Compound  Symmetry  Method  Average volume per atom [A^3/atom]  experiment
F8Na2PtRb  P2/m, No. 10  r²SCAN  16  -
AgBa5Rh2  I4/mcm, No. 140  r²SCAN  35  -
CaZnAl  Imm2  r²SCAN  22  -
Br5Hg2I4Tl5  I4/mcm, No. 140  r2SCAN+rVV10  34  volume 34.62 Å³/atom (293 K, diffraction)
C16H14Br2CuN2O4  C2/c, No. 15  r2SCAN+rVV10  10  -
B7Ca9F2Li5O21  P1, No. 1  r²SCAN  12  volume 11.63 Å³/atom (296 K, diffraction)
Pt4RhRu  P4/mmm, No. 123  r²SCAN  15  -
TbNiGa4  Cmcm  r²SCAN  17  -